First-principles data

DD-r2SCANH predicts that C<sub>4</sub>H<sub>6</sub>O<sub>2</sub>S<sub>2</sub> in P-1 (at 3 GPa) has a theoretical smallest direct gap of 5.090 eV. GGA-PBEsol predicts that La<sub>4</sub>NiO<sub>8</sub> in Cmmm (+0.5% [001] uniaxial strain) (remark: doubtful: the cell may not be fully relaxed) has a theoretical smallest direct gap of 0.649 eV. evGW0@r2SCAN gives CdCl<sub>6</sub>K<sub>2</sub>Sn in R3 a theoretical smallest direct gap of 4.892 eV. GGA-PBEsol gives scheelite LuO<sub>4</sub>V (biaxial ε<sub>∥</sub> = -3.6%, (110) plane) a theoretical smallest direct gap of 2.238 eV. As measured, unstrained LuO4V (I41/amd) has a band gap of 3.87 eV (luminescence excitation spectra). HSE gives HP-clinoenstatite MgO<sub>3</sub>Si (biaxial ε<sub>∥</sub> = -1%, (100) plane) a theoretical smallest direct gap of 6.824 eV and a median energy of the optical transitions of 14.94 eV. In experiments on unstrained MgO3Si (enstatite, Pbca), the band gap is 8.8 eV (300 K, normal-incidence specular reflectance). SCAN0 predicts that BiCl<sub>6</sub>Li<sub>2</sub>Tl in R-3 has a theoretical smallest direct gap of 5.152 eV. r2SCAN+D3(BJ) predicts that HRhS<sub>2</sub> in Pmn2<sub>1</sub> has a theoretical smallest direct gap of 0.679 eV. AK13 predicts that PbSnSe2 in P21/m (on the lattice of PbSnS2) has a theoretical smallest direct gap of 0.646 eV. HSE12s predicts that ordered In<sub>0.25</sub>Ga<sub>0.375</sub>Al<sub>0.375</sub>As in P3m1 (ordered P3m1 structure with 20% unlike-atom pairs) has a theoretical smallest direct gap of 1.225 eV. RS-DDH predicts that ordered Cs<sub>0.5</sub>K<sub>0.5</sub>InF<sub>3</sub> in R3 (biaxial ε<sub>∥</sub> = +2.4%, (10-10) plane) has a theoretical smallest direct gap of 5.833 eV. HSE gives S<sub>4</sub>SiZr in I4<sub>1</sub>/amd a theoretical smallest direct gap of 2.710 eV. r2SCAN+D3(BJ) predicts that C2H4N2O2 in P21/c (at 3 GPa) has a theoretical smallest direct gap of 3.699 eV. HSE predicts that CaCuLuS<sub>3</sub> in Cmcm (same cell size and shape as CaScCuS<sub>3</sub>) has a theoretical smallest direct gap of 2.434 eV. HSE predicts that Co<sub>3</sub>IrP<sub>4</sub>Ti<sub>4</sub> in P-43m has a theoretical smallest direct gap of 1.584 eV and a median energy of the optical transitions of 4.725 eV. SCAN0 predicts that CLu<sub>2</sub>N<sub>2</sub>O<sub>2</sub> in P-3m1 has a theoretical smallest direct gap of 6.019 eV. evGW0@PBEsol gives GeH<sub>4</sub> in P2<sub>1</sub>2<sub>1</sub>2<sub>1</sub> a theoretical smallest direct gap of 9.167 eV. HSE predicts that ordered GeS<sub>0.2</sub>Se<sub>0.6</sub>Te<sub>0.2</sub> in R3m (at 2 GPa) has a theoretical smallest direct gap of 0.356 eV. HSE predicts that AgPS in Pnma (at 1 GPa) has a theoretical smallest direct gap of 1.064 eV. evGW0@r2SCAN gives Al<sub>2</sub>Se<sub>3</sub> in Pna2<sub>1</sub> (-1.6% [100] uniaxial strain) a theoretical smallest direct gap of 2.195 eV. In the lab, unstrained Al2Se3 (defect wurtzite, P63mc) shows a band gap of 3.1 eV (300 K). HSE gives BaSrSnO4 in Cmc21 a theoretical smallest direct gap of 4.533 eV. GW (G₀W₀@PBEsol) predicts that Cd<sub>3</sub>S<sub>2</sub>Te in Cm (biaxial ε<sub>∥</sub> = +4.5%, (001) plane) has a theoretical smallest direct gap of 1.000 eV. r²SCAN gives AlLu<sub>2</sub>O<sub>6</sub>Y in R-3 (same cell size and shape as La<sub>2</sub>YAlO<sub>6</sub>) a theoretical smallest direct gap of 4.272 eV. ωB97X predicts that BaCd<sub>2</sub>Cs<sub>2</sub>Se<sub>4</sub> in C2/m has a theoretical smallest direct gap of 6.574 eV. B3PW91 predicts that Bi<sub>4</sub>S<sub>7</sub>Sn in Cm has a theoretical smallest direct gap of 1.431 eV.